First-principles data

| crystal | symmetry | system | functional | remark | result | measured |
|---|---|---|---|---|---|---|
| LaRhAsF | P4/nmm | - | PBEsol+DMFT | - | largest lasting moment of a d shell in the paramagnet 0.112 μB; largest instantaneous moment of a d shell 1.216 μB; mass enhancement of the quasiparticles 1.111 | - |
| TaS2 | Cmcm | - | r2SCAN+D3(BJ) | - | density of states within about 0.4 eV of the Fermi level 0.611 states/eV per atom | - |
| Ni2AuSn2Sb2 | R-3m | (10-11) surface, 7.3 Å film | SG4 | - | computed band gap 0.0 eV | - |
| CaMnFeSi2 | I-4m2 | - | HISS | - | density of states within about 0.4 eV of the Fermi level 0.376 states/eV per atom; spin polarisation near the Fermi level -5.50 %; largest spin moment on one atom 3.761 μB | - |
| Ba2MgB2S6 | C2/m | (100) facet, d_slab = 14.9 Å | PET-MAD-S 1.6 (machine-learned potential) | - | surface energy 0.5 J/m2 | - |
| pyrochlore La2Sn2O7 | - | Hf(Sn), 1/8 substitution | HSE | - | computed widest gap near the Fermi level 4.575 eV; computed gap between filled and empty levels 4.575 eV | undoped La2Sn2O7 (pyrochlore, Fd-3m): band gap = 4.5 eV |
| HfPd3Ga2 | P-3m1 | neutral Ga vacancy (next to 6 Hf and 8 Pd), 36-atom cell, from the pure elements | HSE | doubtful: it includes the strain energy of another functional's geometry | formation energy 2.4 eV | - |
| BaZrO3 | I4/mcm | Sn(Zr), 1/8 substitution | HSE | doubtful | computed widest gap near the Fermi level 4.864 eV; computed gap between filled and empty levels 4.864 eV | undoped BaZrO3 (Pm-3m): band gap = 4.93 eV (powder, diffuse reflectance) |
| MgZn3S3Te | Pm | Li(Zn) (site 3 of 3), 16.7% Li substitution | WC | doubtful | net spin moment of the cell 0.250 μB; largest spin moment on one atom 0.048 μB | - |
| Na2CuF4 | P21/c | (010) surface, 4.6 Å film | GGA-PBEsol | - | surface energy 0.3 J/m2 | - |
| TiMo2Al2 | - | (100) film, about 10 Å thick (on the ordered crystal's own axes), with Pt for the outermost Al | optB88-vdW | - | work function 4.1 eV | - |
| YPt2Pd3 | R-3m | - | PET-OMAD-S (machine-learned potential) | - | bulk modulus 175 GPa | - |